First-principles data

formula & space group & method & remark & result & measured \\
\hline
vanadium monophosphide & Fm$\bar{3}$m & PBE & doubtful & E$_{form}$ -0.49 eV atom⁻¹ & VP (P63/mmc): formation enthalpy = -255.2 kJ/mol (298 K, relative to red phosphorus) \\
Cd4HgSe5 & Cm & MACE-MPA-0+D3(BJ) (machine-learned potential) & without LO-TO splitting & highest optical phonon frequency at Γ 178 1/cm & - \\
SnZnTe$_{2}$ & P$\bar{6}$m2 & LDA & without LO-TO splitting & highest optical phonon frequency at Γ 216 1/cm & - \\
SiSe2 & P3121 & PBE & - & mean atomic volume 26.5 Å3/atom & SiSe2 (Ibam): volume = 28.25 Å³/atom (diffraction) \\